First-principles data

Formula & Space group & System & Theory & Remark & Result & lab value \\
\hline
MnNi3Ga2 & P-3m1 & (11-20)-oriented surface, 8.1 Å thick layer & DFT-HSE06 & doubtful: it includes the strain energy of another functional's geometry & surface energy 1.3 J m-2 & - \\
BaNb5O8 & P4/m & - & DFT-r2SCAN & - & density of states within about 0.4 eV of the Fermi energy 0.167 states/eV per atom & - \\
C40 TaSi2 & P6422 & - & DFT-r2SCAN & - & a 4.779 Å; unit cell dimension c 6.555 Å; theoretical density 9.110 g/cc; average nearest-neighbour interatomic distance 2.566 Å; avg. distance from Si to its 14 NNs 2.844 Å & a = 4.784 Å (hexagonal), density 9140 kg/m³, or 9.14 g/cm³ (C40) \\
Sc4ZrN5 & Immm & (010)-oriented surface, 8.9 Å thick layer & DFT-r2SCAN & doubtful & workfunction 2.3 eV & - \\
roquesite (CuInS2) & - & Bi_S center, 1 in every 16 substituted & DFT-HSE06 & - & computed max. energy gap near EF 0.235 eV; computed energy gap between occupied and unoccupied states 0.000 eV & undoped CuInS2 (chalcopyrite, I-42d): band gap 1.53 eV \\
HfWS4 & P21 & - & DFT-PBEsol & - & cell volume per atom 17 Å3/atom & - \\
FrKI2 & R-3m & (11-20) surface, 13.0 Å film & DFT-PBEsol & - & electron affinity χ 1.9 eV & - \\
Mn3Ga2Al2 & C2/m & - & DFT-r2SCAN & - & shortest nearest-neighbor distance 2.605 Å & - \\
EuBi2O4Br & P4/mmm & Y_Eu center, 1 in every 4 substituted & DFT-HSE06 & - & density of states within about 0.4 eV of the Fermi energy 0.000 states/eV per atom; total spin moment per cell 18 μB; largest atomic spin magnetic moment 5.990 μB & - \\
MoIr5 & C2/m & (010)-oriented surface, 7.7 Å thick layer & DFT-HSE06 & - & computed energy band gap 0.0 eV & - \\
ZrNb2VN4 & Imm2 & (100)-oriented surface, 7.4 Å thick layer & DFT-r2SCAN & - & average nearest-neighbour interatomic distance 2.061 Å; film thickness measured between the outermost atomic centers 6.042 Å; shortest nearest-neighbor distance 1.896 Å & - \\
Mn4FeAl5 & P4/mmm & (110)-oriented surface, 7.9 Å thick layer & MACE-MPA-0 (machine-learned potential) & - & surface energy 1.8 J m-2 & - \\
TiFePt2 & - & (100) film, about 8 Å thick ({110} on the underlying tetragonal axes) & PBEsol+DMFT & - & largest local d moment surviving at long times in the paramagnet 2.722 μB; largest instantaneous d-shell magnetic moment 2.868 μB & - \\
SrPtAs & P-6m2 & (11-20)-oriented surface, 10.6 Å thick layer & DFT-HSE06 & - & computed energy band gap 0.0 eV & bulk SrPtAs (P63/mmc): band gap 0 eV (a metal, no gap) \\
Nb3Mo13 & Pm-3m & Re substituting for Mo (site 3 of 4), 1 in 26 & DFT-r2SCAN & - & density of states within about 0.4 eV of the Fermi energy 0.472 states/eV per atom & - \\
ordered Sn0.5Ge0.25Si0.25O2 & C2 & Sb_Sn center, 1 in every 4 substituted & MACE-MPA-0 (machine-learned potential) & doubtful: it relaxed to a cell whose proportions differ from the given one's by over 8% & ΔE_sub 0.6 eV & - \\